First-principles data

Formula & Symmetry & Case & experiment & Theory & Plasma energy of the free electrons [eV] \\
\hline
ThIr$_3$B$_2$ & P6/mmm, hexagonal & - & - & r2SCAN, from the optical spectrum & 4.97 \\
Sc$_3$IrC$_4$ & Immm, orthorhombic & - & - & r2SCAN, from the optical spectrum & 3.69 \\
ScPt$_2$Si & Cmcm, orthorhombic & - & - & r2SCAN+rVV10, from the optical spectrum & 3.77 \\
LuIr$_2$Be$_2$ & I4/mmm, tetragonal & wavelength: 633, thickness: 10 & - & PBEsol, from the optical spectrum & 4.42 \\
MoI$_2$F$_6$ & Fmm2, orthorhombic & - & - & r2SCAN, from the optical spectrum & 2.97 \\
Cu3NiS8 & R-3 & - & - & r2SCAN, from the optical spectrum & 3.80 \\
Ba2PdTe4 & Immm & - & - & r2SCAN+rVV10, from the optical spectrum & 4.34 \\
Th$_3$PbC & Pm$\bar{3}$m, cubic & wavelength: 450, thickness: 10 & - & PBEsol, from the optical spectrum & 4.62 \\
Sr$_2$HgN & P$\bar{3}$m1, trigonal & - & - & r2SCAN+rVV10, from the optical spectrum & 3.82 \\
ScTi$_3$N$_4$ & Pm$\bar{3}$m, cubic & - & Ti0.75Sc0.25N (alloy, Fm-3m): plasma energy = 6.7 eV (film, spectroscopic ellipsometry) & r2SCAN, from the optical spectrum & 6.79 \\
ordered Hf$_2$In$_{2.5}$Al$_{0.5}$ & P4/m, tetragonal & - & - & r2SCAN, from the optical spectrum & 3.71 \\
PdGe2 & Pnnm & wavelength: 633, thickness: 10 & - & PBEsol, from the optical spectrum & 5.32 \\
Pt$_2$Ga$_2$Sn & P$\bar{3}$m1, trigonal & wavelength: 633, thickness: 10 & - & PBEsol, from the optical spectrum & 7.14 \\
CaCu$_4$Al & Cmmm, orthorhombic & - & - & r2SCAN, from the optical spectrum & 6.87 \\
ThZrN$_2$ & R$\bar{3}$m, rhombohedral & - & - & r2SCAN+rVV10, from the optical spectrum & 5.41 \\
KGeTe & Cmcm & - & - & r2SCAN, from the optical spectrum & 2.91 \\
LuMgPd$_2$ & Fm$\bar{3}$m, cubic & - & - & r2SCAN, from the optical spectrum & 6.92 \\
Sr5Au4Te3 & P-3m1 & - & - & r2SCAN+rVV10, from the optical spectrum & 2.75 \\
CaPt$_2$B$_2$ & C2/m, monoclinic & wavelength: 633, thickness: 10 & - & PBEsol, from the optical spectrum & 2.98 \\
Mg$_2$AgGe & Fm$\bar{3}$m, cubic & - & - & r2SCAN, from the optical spectrum & 7.48 \\
KTlCl & Cmcm, orthorhombic & - & - & r2SCAN+rVV10, from the optical spectrum & 4.40 \\
ScNiSi$_3$ & Cmmm, orthorhombic & - & - & r2SCAN, from the optical spectrum & 4.20 \\
BiF4 & Cmce & - & - & r2SCAN+rVV10, from the optical spectrum & 3.23 \\
Tl3TaSe2 & P-6m2 & - & - & r2SCAN+rVV10, from the optical spectrum & 4.45 \\